Calculated properties

cinnabar-type mercuric selenide (P3$_{2}$21, No. 154) was studied in PBE+D3(BJ), where its calculated smallest direct gap equals 0.703 eV. Experiment gives HgSe (F-43m) a band gap of 0.0 eV (zero-gap material).
Within LAK, K2NiF4-type calcium orthogermanate (remark: doubtful: it includes the strain energy of another functional's geometry) is found to have an energy of formation of -2.72 eV per atom.
A 2D form of BiSbSe$_{3}$ (in-plane strain: +1%, biaxial) was studied in GGA-PBEsol, where its mean distance to the nearest neighbour equals 2.853 Å, its height between the outermost atoms equals 6.844 Å, its shortest distance from Se to its first shell of neighbours equals 2.797 Å and its longest distance from Se to its first shell of neighbours equals 3.053 Å.
SZr$_{3}$ (R$\bar{3}$c, No. 167) was studied in GGA-PBEsol, where its density of states at the Fermi level equals 0.534 states/eV per atom.
Mg2CdZnO4 (P4/mmm) was studied in DFT-LDA (remark: doubtful: it includes the strain energy of another functional's geometry), where its energy of formation equals -2.12 eV per atom.
Within GGA-PBE, rutile NbO2 (P42/mnm) is found to have a volume of 12.0 Å³ per atom. When NbO2 (I41/a) is measured, the volume is 11.71 Å³/atom (diffraction).
Within PET-MAD-S 1.6+D3(BJ) (machine-learned potential), marcasite iron(II) disulfide is found to have a volume of 13.3 Å³ per atom. When it is measured, the volume is 13.61 Å³/atom (diffraction).
Within r2SCAN+rVV10, Al$_{2}$HfO$_{6}$Sn (P4/mmm, No. 123) (remark: without LO-TO splitting) is found to have a top optical phonon of 859 cm⁻¹.
Within GGA-PBEsol, Ge$_{3}$Si$_{11}$ (Imm2, No. 44) (at 6 gigapascals) (remark: doubtful: the gap is so narrow that the bands may be inverted) is found to have a mean electron mass of 0.28 electron masses.
ClLiO$_{3}$ (Pnma, No. 62) was studied in GGA-PBEsol, where its density equals 2.518 g/cm³ and its mean distance to the nearest neighbour equals 1.607 Å. In the lab, ClLiO3 (phase not stated) shows a density of 2.631 g/cm³ (293 K).
Within GGA-PBEsol, MgTe$_{2}$Zn (Cm, No. 8) is found to have a calculated smallest direct gap of 1.532 eV.
Within GGA-PBE, BiPt$_{6}$Sb (I4mm, No. 107) is found to have a volume of 17.8 Å³ per atom.
Within r2SCAN+D4, Sb (antimony) (Pm$\bar{3}$m, No. 221) (remark: doubtful) is found to have a density of states within about 0.2 eV of the Fermi level of 0.447 states/eV per atom.
Within DFT-LDA, Al$_{2}$Ge$_{2}$Se$_{5}$ (P$\bar{3}$m1, No. 164) is found to have an elastic constant C44 of 13.00 GPa and a Poisson's ratio (Hill average) of 0.292.
Within GGA-PBEsol, CuPt-ordered AsIn$_{2}$P ((0001) biaxial strain, ε = -2%) is found to have a lattice constant a of 4.139 Å, a lattice constant c of 20.95 Å, a density of 5.378 g/cm³, a mean distance to the nearest neighbour of 2.548 Å, a shortest distance from In to its first shell of neighbours of 2.537 Å and a longest distance from In to its first shell of neighbours of 2.620 Å.
Janus SnSSe (P3m1) was studied in MACE-MPA-0+D3(BJ) (machine-learned potential), where its energy of formation equals -0.47 eV per atom.
Within DFT-LDA, tetragonal BaCaVO<sub>4</sub> (I4mm, tetragonal) is found to have a density of states within about 0.2 eV of the Fermi level of 0.358 states/eV per atom, a spin polarisation near the Fermi level of 80.36 % and a largest spin moment on one atom of 0.549 μB.
Within GGA-PBEsol, Hf2VNbN4 (P-6m2) is found to have a calculated band gap of 0.00 eV.
MoSTe (P3m1, No. 156) ((0001) biaxial strain, ε = -1%) was studied in rVV10, where its energy relative to the unstrained cell equals 2.519 meV/atom and its mean in-plane stress, positive in tension equals -1.848 GPa.
GaO$_{3}$Sc (P6$_{3}$/mmc, No. 194) was studied in mBJ, where its calculated band gap equals 5.08 eV.
Within GGA-PBE, MnP4 (I4/mmm) (started as I4/mmm) (remark: not the ground state; doubtful: it includes the strain energy of another functional's geometry) is found to have an energy of formation of 0.19 eV per atom.
CdP$_{4}$Zn (F222, No. 22) was studied in PET-OMat-S (machine-learned potential), where its energy of formation equals -0.14 eV per atom.
FeHfO$_{6}$Sr$_{2}$ (Fm$\bar{3}$m, No. 225) (FM spin arrangement) was studied in GGA-PBE, where its energy of formation equals -2.64 eV per atom.
O$_{6}$Pb$_{2}$SnZr (P4/mmm, No. 123) (using the Pb$_{2}$TiSnO$_{6}$ cell parameters) was studied in GGA-PBE, where its calculated band gap equals 2.54 eV.